Crystal & Symmetry & System & measured & Functional & Volume per atom [A^3/atom] \\
\hline
beta-CoGa & - & -1.2% strain applied along the [110] axis & unstrained CoGa (Pm-3m): volume = 11.92 Å³/atom (diffraction) & DFT-PBE & 11.9 \\
Au4O3S3 & C2 & - & - & PET-OMAD-S (machine-learned potential) & 16.7 \\
cubic dicopper oxide & No. 224 & - & volume = 12.97 Å³/atom (diffraction) & DFT-PBEsol & 12.5 \\
orthorhombic Mn$_{2}$Tl$_{2}$O$_{5}$ & No. 36 & - & - & PBE+U & 13.3 \\
trigonal In$_{6}$P$_{5}$As & No. 156 & - & - & GFN1-xTB (tight binding) & 26.8 \\
orthorhombic KLaHf$_{2}$O$_{6}$ & No. 25 & - & - & SevenNet-l3i5 (machine-learned potential) & 14.1 \\
alpha-Ga2O3 & R-3c & at 15 GPa & Ga2O3 (C2/m) at ambient pressure: volume = 10.44 Å³/atom (273 K, diffraction) & DFT-PBEsol & 9.2 \\
monoclinic W$_{3}$GeSi$_{5}$ & No. 8 & - & - & PET-MAD-S 1.6 (machine-learned potential) & 13.6 \\